First-principles data

At the MACE-MPA-0 (machine-learned potential) level, ScIrPdB$_{2}$ [I$\bar{4}$m2, no. 119] shows an elastic constant C$_{44}$ of 79.78 GPa, a Poisson's ratio (Voigt–Reuss–Hill average) of 0.327, a polycrystalline longitudinal elastic wave velocity v$_{l}$ of 5.511 km s⁻¹, a shear sound speed (polycrystalline) of 2.795 km s⁻¹ and a θ$_{D}$ from the mean sound velocity of 404.5 K.
At the SevenNet-l3i5 (machine-learned potential) level, Nb5Se4 [I4/m] shows an elastic constant C$_{44}$ of 44.79 GPa, a Poisson's ratio (Voigt–Reuss–Hill average) of 0.352, a polycrystalline longitudinal elastic wave velocity v$_{l}$ of 4.208 km s⁻¹, a shear sound speed (polycrystalline) of 2.009 km s⁻¹ and a θ$_{D}$ from the mean sound velocity of 251.1 K. Experiment gives Nb5Se4 (I4/m) a Debye temperature of 298 K (polycrystal, calorimetric, low-temperature heat capacity).
According to PET-OMat-S (machine-learned potential), Ni4Sn [R-3m] has an elastic constant C$_{44}$ of 67.60 GPa, a Poisson's ratio (Voigt–Reuss–Hill average) of 0.377, a polycrystalline longitudinal elastic wave velocity v$_{l}$ of 4.683 km s⁻¹, a shear sound speed (polycrystalline) of 2.078 km s⁻¹ and a θ$_{D}$ from the mean sound velocity of 293.6 K.
At the SevenNet-0 (machine-learned potential) level, La$_{2}$MnPd$_{3}$P$_{4}$ [P$\bar{4}$m2, no. 115] (remark: not the ground state) shows an elastic constant C$_{44}$ of 23.89 GPa, a Poisson's ratio (Voigt–Reuss–Hill average) of 0.382, a polycrystalline longitudinal elastic wave velocity v$_{l}$ of 4.081 km s⁻¹, a shear sound speed (polycrystalline) of 1.786 km s⁻¹ and a θ$_{D}$ from the mean sound velocity of 228.2 K.
According to PET-OMat-S (machine-learned potential), CaLiBi [P4/nmm, no. 129] has an elastic constant C$_{44}$ of 25.36 GPa, a Poisson's ratio (Voigt–Reuss–Hill average) of 0.203, a polycrystalline longitudinal elastic wave velocity v$_{l}$ of 3.423 km s⁻¹, a shear sound speed (polycrystalline) of 2.090 km s⁻¹ and a θ$_{D}$ from the mean sound velocity of 229.3 K.
According to MACE-MPA-0 (machine-learned potential), AgSn$_{2}$Sb [R$\bar{3}$m, no. 166] has an elastic constant C$_{44}$ of 22.26 GPa, a Poisson's ratio (Voigt–Reuss–Hill average) of 0.377, a polycrystalline longitudinal elastic wave velocity v$_{l}$ of 2.725 km s⁻¹, a shear sound speed (polycrystalline) of 1.210 km s⁻¹ and a θ$_{D}$ from the mean sound velocity of 135.8 K.
According to MACE-MPA-0 (machine-learned potential), LiGaGeSe4 [I-4] has an elastic constant C$_{44}$ of 24.72 GPa, a Poisson's ratio (Voigt–Reuss–Hill average) of 0.260, a polycrystalline longitudinal elastic wave velocity v$_{l}$ of 3.183 km s⁻¹, a shear sound speed (polycrystalline) of 1.814 km s⁻¹ and a θ$_{D}$ from the mean sound velocity of 203.6 K.
According to PET-OMat-S (machine-learned potential), Al$_{4}$SnSiTe$_{2}$ [I$\bar{4}$, no. 82] has an elastic constant C$_{44}$ of 30.24 GPa, a Poisson's ratio (Voigt–Reuss–Hill average) of 0.275, a polycrystalline longitudinal elastic wave velocity v$_{l}$ of 4.636 km s⁻¹, a shear sound speed (polycrystalline) of 2.583 km s⁻¹ and a θ$_{D}$ from the mean sound velocity of 278.9 K.
At the PET-MAD-S 1.6 (machine-learned potential) level, Hf$_{3}$Mo$_{4}$ [I4/mmm, no. 139] shows an elastic constant C$_{44}$ of 53.19 GPa, a Poisson's ratio (Voigt–Reuss–Hill average) of 0.325, a polycrystalline longitudinal elastic wave velocity v$_{l}$ of 4.302 km s⁻¹, a shear sound speed (polycrystalline) of 2.191 km s⁻¹ and a θ$_{D}$ from the mean sound velocity of 279.6 K.
At the PET-MAD-S 1.6 (machine-learned potential) level, Ga$_{3}$Al$_{4}$P$_{6}$N [R3m, no. 160] shows an elastic constant C$_{44}$ of 44.58 GPa, a Poisson's ratio (Voigt–Reuss–Hill average) of 0.267, a H$_{V}$ (empirical estimate) of 7.258 GPa, a polycrystalline longitudinal elastic wave velocity v$_{l}$ of 6.857 km s⁻¹, a shear sound speed (polycrystalline) of 3.868 km s⁻¹ and a θ$_{D}$ from the mean sound velocity of 479.4 K.
According to MACE-MPA-0 (machine-learned potential), Ti$_{2}$HfIr$_{2}$CoAl$_{2}$ [P$\bar{4}$m2, no. 115] has an elastic constant C$_{44}$ of 73.96 GPa, a Poisson's ratio (Voigt–Reuss–Hill average) of 0.385, a polycrystalline longitudinal elastic wave velocity v$_{l}$ of 4.574 km s⁻¹, a shear sound speed (polycrystalline) of 1.981 km s⁻¹ and a θ$_{D}$ from the mean sound velocity of 268.9 K.
According to HSE06 hybrid DFT, Nb$_{2}$GaAl$_{3}$ [R$\bar{3}$m, no. 166] has an elastic constant C$_{44}$ of 92.86 GPa, a Poisson's ratio (Voigt–Reuss–Hill average) of 0.244, a polycrystalline longitudinal elastic wave velocity v$_{l}$ of 6.802 km s⁻¹, a shear sound speed (polycrystalline) of 3.960 km s⁻¹ and a θ$_{D}$ from the mean sound velocity of 524.2 K.
According to MACE-MPA-0 (machine-learned potential), Zr$_{2}$FeAl$_{3}$ [P6$_{3}$/mmc, no. 194] (remark: not the ground state) has an elastic constant C$_{44}$ of 75.56 GPa, a Poisson's ratio (Voigt–Reuss–Hill average) of 0.282, a polycrystalline longitudinal elastic wave velocity v$_{l}$ of 6.259 km s⁻¹, a shear sound speed (polycrystalline) of 3.450 km s⁻¹ and a θ$_{D}$ from the mean sound velocity of 449.3 K.
According to SevenNet-0 (machine-learned potential), ScInSe$_{2}$ [R$\bar{3}$m, no. 166] (fixed DyInSe$_{2}$ cell) has an elastic constant C$_{44}$ of 11.04 GPa, a Poisson's ratio (Voigt–Reuss–Hill average) of 0.288, a polycrystalline longitudinal elastic wave velocity v$_{l}$ of 3.280 km s⁻¹, a shear sound speed (polycrystalline) of 1.789 km s⁻¹ and a θ$_{D}$ from the mean sound velocity of 193.6 K.
At the SevenNet-0 (machine-learned potential) level, BaTa4C6 [P4/mmm] shows an elastic constant C$_{44}$ of 38.20 GPa, a Poisson's ratio (Voigt–Reuss–Hill average) of 0.336, a polycrystalline longitudinal elastic wave velocity v$_{l}$ of 5.326 km s⁻¹, a shear sound speed (polycrystalline) of 2.650 km s⁻¹ and a θ$_{D}$ from the mean sound velocity of 360.1 K.
According to MACE-MPA-0 (machine-learned potential), CoAuCuBi$_{3}$ [P$\bar{3}$m1, no. 164] has an elastic constant C$_{44}$ of 29.81 GPa, a Poisson's ratio (Voigt–Reuss–Hill average) of 0.339, a polycrystalline longitudinal elastic wave velocity v$_{l}$ of 2.963 km s⁻¹, a shear sound speed (polycrystalline) of 1.463 km s⁻¹ and a θ$_{D}$ from the mean sound velocity of 173.2 K.
At the MACE-MPA-0 (machine-learned potential) level, AlB7P6As2 [P3m1] shows an elastic constant C$_{44}$ of 45.49 GPa, a Poisson's ratio (Voigt–Reuss–Hill average) of 0.295, a H$_{V}$ (empirical estimate) of 8.931 GPa, a polycrystalline longitudinal elastic wave velocity v$_{l}$ of 7.641 km s⁻¹, a shear sound speed (polycrystalline) of 4.121 km s⁻¹ and a θ$_{D}$ from the mean sound velocity of 581.5 K.
According to PET-OMAD-S (machine-learned potential), AlGaN$_{2}$ [P3m1, no. 156] has an elastic constant C$_{44}$ of 92.38 GPa, a Poisson's ratio (Voigt–Reuss–Hill average) of 0.262, a H$_{V}$ (empirical estimate) of 16.08 GPa, a polycrystalline longitudinal elastic wave velocity v$_{l}$ of 8.345 km s⁻¹, a shear sound speed (polycrystalline) of 4.741 km s⁻¹ and a θ$_{D}$ from the mean sound velocity of 707.1 K.
At the PET-OMat-S (machine-learned potential) level, Fe$_{7}$Co$_{5}$MnNi [P4mm, no. 99] shows an elastic constant C$_{44}$ of 116.0 GPa, a Poisson's ratio (Voigt–Reuss–Hill average) of 0.341, a polycrystalline longitudinal elastic wave velocity v$_{l}$ of 5.602 km s⁻¹, a shear sound speed (polycrystalline) of 2.752 km s⁻¹ and a θ$_{D}$ from the mean sound velocity of 408.6 K.
According to SevenNet-0 (machine-learned potential), Co$_{8}$RuIr [P3m1, no. 156] has an elastic constant C$_{44}$ of 39.03 GPa, a Poisson's ratio (Voigt–Reuss–Hill average) of 0.386, a polycrystalline longitudinal elastic wave velocity v$_{l}$ of 5.299 km s⁻¹, a shear sound speed (polycrystalline) of 2.284 km s⁻¹ and a θ$_{D}$ from the mean sound velocity of 337.7 K.
According to HSE06 hybrid DFT, LiPtSn [F$\bar{4}$3m, no. 216] has an elastic constant C$_{44}$ of 12.64 GPa, a Poisson's ratio (Voigt–Reuss–Hill average) of 0.429, a polycrystalline longitudinal elastic wave velocity v$_{l}$ of 3.386 km s⁻¹, a shear sound speed (polycrystalline) of 1.196 km s⁻¹ and a θ$_{D}$ from the mean sound velocity of 150.6 K.
According to MACE-MPA-0 (machine-learned potential), ScZrCoZn [P4mm] has an elastic constant C$_{44}$ of 38.14 GPa, a Poisson's ratio (Voigt–Reuss–Hill average) of 0.325, a polycrystalline longitudinal elastic wave velocity v$_{l}$ of 4.645 km s⁻¹, a shear sound speed (polycrystalline) of 2.366 km s⁻¹ and a θ$_{D}$ from the mean sound velocity of 305.8 K.
At the DFT (PBEsol) level, NaRb$_{2}$Ag$_{3}$BiSb [R3m, no. 160] shows an elastic constant C$_{44}$ of 2.67 GPa.
At the MACE-MPA-0 (machine-learned potential) level, SrCa4Mg [P4/mmm] shows an elastic constant C$_{44}$ of 16.34 GPa, a Poisson's ratio (Voigt–Reuss–Hill average) of 0.268, a polycrystalline longitudinal elastic wave velocity v$_{l}$ of 4.165 km s⁻¹, a shear sound speed (polycrystalline) of 2.344 km s⁻¹ and a θ$_{D}$ from the mean sound velocity of 225.9 K.